Calculated properties

According to LDA, Al6CuNi2Pt3 (space group Cmmm) has a density of electronic states g(E) within roughly 0.4 eV on either side of the Fermi level of 0.345 states/eV per atom.

According to r2SCAN+D4, Bi2Hg3S2Cl8 (space group C2/m) has an average volume per atom of 26.7 A^3/atom. Experiment gives it a volume of 26.40 Å³/atom (293 K, diffraction).

At the WC level, PbFe2Si (space group P4/mmm) shows a magnetic moment per atom of 0.84 μ_B/atom.

At the PBEsol level, CsTaCl3 (space group P63/mmc) (remark: doubtful: the cells may be in different spin or electronic states, so their differences needn't come from the stated change) shows an average volume per atom of 26.2 A^3/atom.

At the AM05 level, CrFeSr2Se6 (space group Fm-3m) shows a magnetic moment per atom of 0.64 μ_B/atom.

According to PBEsol, La3Hg2Sn4 (space group C2/m) has an average volume per atom of 28.2 A^3/atom.

According to r2SCAN, Cd3Pb2SeTe4 (space group I4mm) (pressurized to 1.5 GPa) has a density of electronic states g(E) within roughly 0.2 eV on either side of the Fermi level of 0.176 states/eV per atom.

At the PBEsol level, NiCaO2 (space group P4/mmm) (pressurized to 12 GPa) shows an average volume per atom of 10.3 A^3/atom.

According to r2SCAN+rVV10, MgFeMnV (space group P4_2/mmc) (remark: doubtful) has a magnetic moment per atom of 0.90 μ_B/atom.

According to LDA, Zr4Pd4Cu4Ga2AlIn (space group I-42m) has a calculated band gap of 0.00 eV.

According to LDA, Ba2KO6Br (space group Fm-3m) has an average volume per atom of 14.3 A^3/atom.

At the r2SCAN+D3(BJ) level, C13H12N2O2 (space group P-1) (at 1 GPa) (remark: without LO-TO splitting) shows a maximum zone-center phonon frequency (no LO-TO splitting) of 3227 cm^-1.

According to r2SCAN+SOC, Hf2NbMo3 (space group R-3m) has a density of electronic states g(E) within roughly 0.2 eV on either side of the Fermi level of 0.561 states/eV per atom.

According to PBEsol, Cu2Pd3Mg (space group P-3m1) (biaxial ε∥ = +1.5%, (10-10) plane) has an average volume per atom of 13.9 A^3/atom.

According to PBEsol, Mn2BaGe2 (space group I4/mmm) (biaxial ε∥ = +1%, (001) plane) has an E_strain of 1.149 meV per atom and an average in-plane stress (tensile positive) of 0.929 GPa.

At the WC level, Sn2CdSe2Te (space group I4/mmm) shows a density of electronic states g(E) within roughly 0.2 eV on either side of the Fermi level of 0.227 states/eV per atom.

According to PBEsol, V9Cr4 (space group R-3m) has an average volume per atom of 12.7 A^3/atom.

At the HISS+SOC level, SnSe (space group P2_1/m) ([100] axis strained uniaxially by -1%) shows a conduction-band effective mass of 0.22 m_e.

At the rev-vdW-DF2 level, ReSTe (space group P-6m2) shows an average volume per atom of 21.1 A^3/atom. Experimentally, ReSTe (F-43m) has a volume of 21.11 Å³/atom (296 K, diffraction).

At the PBEsol level, YGe (space group P6_3/mmc) (NiAs-type starting geometry) shows an average volume per atom of 24.8 A^3/atom.

According to HSE06, BiScS3 (space group R3c) (biaxial ε∥ = +1%, (0001) plane) (remark: doubtful: two programs disagree under PBEsol) has a hole eff. mass (directional harmonic avg.) of 0.965 m_e.

At the HSE06 level, Sr2Te3 (space group P-1) shows a mass density of 4.906 g cm⁻³, a ⟨dNN⟩ of 3.149 angstrom, a unit cell dimension a of 4.999 angstrom, a b-axis lattice constant of 5.884 angstrom, a unit cell dimension c of 6.824 angstrom and an average distance from the Te site to its first coordination shell of 3.038 angstrom.

At the PBEsol level, TaLi7O6 (space group R3) shows a calculated lowest direct bandgap of 4.663 eV.

According to PBEsol, SnBa5S6 (space group C2/m) (biaxial ε∥ = +1.5%, (100) plane) has an average volume per atom of 30.9 A^3/atom.

According to r2SCAN+rVV10, PbSnSeTe (space group P4/nmm) (remark: doubtful: it includes the strain energy of another functional's geometry) has an E_f of -0.47 eV/atom.

At the AM05 level, AgCuAs2N4 (space group I-4) (cell parameters taken from CuAgP2N4) shows a calculated band gap of 0.66 eV.

According to HSE06, BiScBa2N6 (space group P4/mmm) ([110] axis strained uniaxially by +0.8%) has an average volume per atom of 15.9 A^3/atom.

At the r2SCAN level, HgMg3N2O (space group P4/mmm) (remark: doubtful) shows a mean distance between the mercury site and the 2 closest atoms of 2.089 angstrom.

According to MACE-MPA-0 (machine-learned potential), Ge3Sn8C (space group P3m1) has a bulk modulus of 43 GPa.

According to r2SCAN, SnAlCo (space group Pnma) has an E_f of -0.15 eV/atom.

At the r2SCAN level, USb (space group P6_3/mmc) (initial structure: wurtzite) shows an average volume per atom of 39.6 A^3/atom. Measurements on USb (Fm-3m) find a volume of 29.66 Å³/atom (diffraction).

According to PBEsol, Co2Zr2GeSb (space group I-42d) has an E_f of -0.68 eV/atom.